tetragonal ZrB₈ [I4/mmm] / r2SCAN / formation enthalpy -0.06 eV per atom
triclinic BiY₄LaO₁₀ [P1̄], spin-restricted / r2SCAN+rVV10 / mass per unit volume 6.19 g cm⁻³ / cohesive energy of the solid 6.58 eV per atom
cubic Mo₃Mg₂Na₃O₈ [I2₁3] / r2SCAN+U / largest site-resolved magnetic moment 1.67 μB / saturation magnetization 0.00 T / lowest energy among non-FM spin configurations, referenced to FM -115 meV per magnetic atom
A15 W3Si [Pm-3n] / r2SCAN / mass per unit volume 16.22 g cm⁻³ / energy relative to competing phases 64 meV per atom / cohesive energy of the solid 7.20 eV per atom / DOS(E_F) 0.38 per eV per atom [measured: density = 16.2 g/cm³ (X-ray)]
ScHg2Sn [I4/mmm] / r2SCAN+rVV10 / modulus of rigidity (G) 19 GPa / E-modulus 51 GPa
SrTa2H6 [Cc] / r2SCAN / formation enthalpy -0.35 eV per atom
h-BN [P63/mmc] / derived from diffusion Monte Carlo on cohesion (with LDA's fixed nodes) and from the RPA on formation and cohesion (on r2SCAN's orbitals) / RPA underbinding in the cohesive energy 0.37 eV per atom
rhombohedral GaCo₄Mn₂ [R3̄m] / r2SCAN / formation enthalpy -0.18 eV per atom
tetragonal Cd₃Hg₂Se₅ [I4̄m2] / r2SCAN+rVV10 / formation enthalpy -0.53 eV per atom
orthorhombic Ni₂TeS₂ [Pmn2₁] / r2SCAN+rVV10 / formation enthalpy -0.28 eV per atom
tetragonal Ca₂Al₂SiO₈H₂ [I4̄2m] / r2SCAN / formation enthalpy -2.89 eV per atom [measured: Ca2Al2SiO8H2 (bicchulite, I-43m): formation enthalpy = -1036.6 kcal/mol]
TaRu [P2/m] / r2SCAN / volume per atom 15.8 Å³ per atom [measured: TaRu (P4/mmm): volume = 15.96 Å³/atom (diffraction)]
orthorhombic magnesium silicon nitride [Pna2₁] / HSE06 / formation enthalpy -1.25 eV per atom
tetragonal MoTaO₄ [I4₁md] / r2SCAN / largest site-resolved magnetic moment 1.53 μB / saturation magnetization 0.00 T / lowest energy among non-FM spin configurations, referenced to FM -46 meV per magnetic atom
rhombohedral InGeTe [R3̄m] / r2SCAN+rVV10 / formation enthalpy -0.25 eV per atom
cubic AlRe₃(321) surface [Pm3̄n] / PBEsol / surface energy per unit area 2.62 J/m2